First-principles data

crystal; symmetry; system; functional; remark; calculated band gap [eV]; experimental value
tetragonal ordered BTa₀.₅Nb₀.₅O₄; I4̄m2; under uniaxial strain of +2% in the [110] direction, other dimensions fixed; LAK; -; 3.51; -
orthorhombic As2 Ga4 N1 P1; Ama2; -; r2SCAN; -; 0.77; -
trigonal ordered In₀.₂₅Ga₀.₇₅Se₀.₇₅S₀.₂₅; P3m1; -; GW (G₀W₀@PBE); -; 1.65; -
galena (PbS); Fm3̄m; +3.6% [111] uniaxial strain; PBE; -; 0.26; unstrained PbS (galena, Fm-3m): band gap 0.4 eV
tetragonal Rh1 Y2 Zn1; P4/mmm; -; r2SCAN; -; 0.00; -
hexagonal Pb1 Sn1 Sr1; P6₃/mmc; -; HSEsol; doubtful: the step to a band edge, which was taken from another method's bands, may not hold here; 0.00; -
trigonal Mo2 N6 W1 Zr3; P3m1; under 10 GPa pressure; PBE; -; 0.00; -
trigonal Al1 Ga2 In3 N6; P31m; +3% [0001] uniaxial strain; mBJ; -; 1.38; -
trigonal Pt2 Se6 Zr1; P3̄m1; under uniaxial strain of +2% in the [11̄00] direction, other dimensions fixed; GFN1-xTB (tight binding); doubtful: it relaxed to a cell whose proportions differ from the given one's by over 8%; 0.00; -
tetragonal Ca1 Co1 Ni1 P2; I4̄m2; +2.4% [001] uniaxial strain; PBEsol; -; 0.00; -
Mg2SSe; R-3m; -; PBEsol; -; 1.94; -
orthorhombic ordered In₀.₅Ga₀.₂₅Al₀.₂₅Sb; Pmm2; -1.5% [010] uniaxial strain; r2SCAN; -; 0.40; -
Pb2Ti2P3Cl3; P-6m2; at 0.5 GPa; PBE; -; 0.00; -
BaCaSn2O6; P4/mmm; -; PBEsol; -; 1.23; -
rhombohedral ordered InAl₀.₅Ga₀.₅O₃; R3; +0.75% [11̄00]/[0001] shear strain; GLLB-SC; -; 4.29; -
triclinic Li1 Mn1 O2; P1̄; -1.5% isotropic strain within the (001) plane; HSE06; -; 3.64; -
rhombohedral Cu1 O2 Tl1; R3̄m; under 6 GPa pressure; PBE; -; 0.00; -
AgGaTe2; I-42d; -; HSE06@PBE; -; 0.92; band gap 1.15 eV
Nowotny–Juza LiZnN; -; +1.6% isotropic strain within the (110) plane; GW (G₀W₀@PBE); -; 1.22; unstrained LiZnN (F-43m): band gap 1.91 eV (at an unstated temperature)
Pb2BiTaO6; Pmm2; -; PBE0@PBE; -; 3.03; -
orthorhombic Al1 H1 O2; Pmn2₁; under 10 GPa pressure; PBE; -; 6.36; -
α-LiAlO2; R-3m; -; GW (G₀W₀@PBE); -; 8.87; -
orthorhombic Bi1 Ca2 Nb1 O6; Amm2; at the lattice parameters of Pb₂BiNbO₆; r2SCAN; -; 1.93; -
vacancy-ordered double perovskite Rb₂SnBr₆; Fm3̄m; under 3 GPa pressure; PBEsol; -; 0.73; -
Ca1 H2 O2; -; sheet, biaxial in-plane strain ε = +1.5%; r2SCAN; -; 4.44; -
trigonal ordered Mg₀.₅Zn₀.₅S₀.₅Se₀.₅; P3m1; -; GW (G₀W₀@PBE); -; 3.14; -
TiNb2TaO8; Pm; +1.6% biaxial strain in the (010) plane, other dimensions held; r2SCAN; -; 0.00; -
Cd4SSeTe2; Pm; -1.5% biaxial strain in the (001) plane; B3PW91; -; 1.22; -
monoclinic ordered CdSe₀.₂₅Te₀.₇₅; Cm; -2.4% isotropic strain within the (100) plane; HSE06@PBE; -; 1.08; -
orthorhombic Be3 O4 Zn1; Amm2; under uniaxial strain of +2.25% in the [010] direction, other dimensions fixed; GW (G₀W₀@PBE); -; 5.80; -
tetragonal ordered Si₀.₅Ge₀.₂₅Sn₀.₂₅; P4̄m2; -1% isotropic strain within the (110) plane; HSE06; -; 0.78; -
defect chalcopyrite ZnIn₂Se₄; -; +2% biaxial strain in (001), no Poisson relaxation; HSE06+D3(BJ); -; 1.93; unstrained ZnIn2Se4 (defect chalcopyrite, I-4): band gap 1.82 eV (photoelectric)